First-principles data

formula & space group & case & theory & mean atomic volume [Å3/atom] & lab value \\
\hline
tetragonal K2TaNbO6 & P4mm, tetragonal & - & DFT-HSE06 & 12.8 & - \\
tetragonal SrGeTe2 & P4/mmm, tetragonal & - & r²SCAN+rVV10 & 32.3 & - \\
triclinic NaBa31Ti7PN32 & P1, triclinic & - & r²SCANh & 20.9 & - \\
orthorhombic SrSnF4 & Pcca, orthorhombic & - & r²SCAN+rVV10 & 15.6 & - \\
Ra2P2S6 & P-1 & no spin & r²SCAN+rVV10 & 26.0 & - \\
monoclinic K2PbSnBr2Cl4 & P2_1/m, monoclinic & - & r²SCAN+rVV10 & 29.0 & - \\
La2Pt2SiAs & Imm2 & - & DFT-r2SCAN & 22.5 & - \\
tetragonal Ti3Ge3Sb2As & P4/nmm, tetragonal & - & DFT-r2SCAN & 18.1 & - \\
tetragonal Li3Mg2Be2Al3S10 & I-42d, tetragonal & - & DFT-r2SCAN & 19.1 & - \\
orthorhombic SeO2 & Pbcm, orthorhombic & - & DFT-r2SCAN & 14.8 & SeO2 (P42/mbc): volume = 14.75 Å³/atom (286 K, diffraction) \\
Ca3Cd2As2S2 & R-3m & - & r²SCAN+rVV10 & 23.5 & - \\
trigonal LiCu2NbS4 & P3_1, trigonal & - & DFT-r2SCAN & 22.2 & - \\
monoclinic K2Dy4Cu4S9 & C2/m, monoclinic & - & DFT-r2SCAN & 21.1 & volume = 21.20 Å³/atom (diffraction) \\
tetragonal Mg2MoO4 & P4_122, tetragonal & - & r²SCAN+U & 11.3 & - \\
triclinic Sr16Bi7PdPtSc7O48 & P1, triclinic & - & DFT-r2SCAN & 13.6 & - \\
hexagonal Ta4GeC3 & P6_3/mmc, hexagonal & - & DFT-r2SCAN & 12.6 & - \\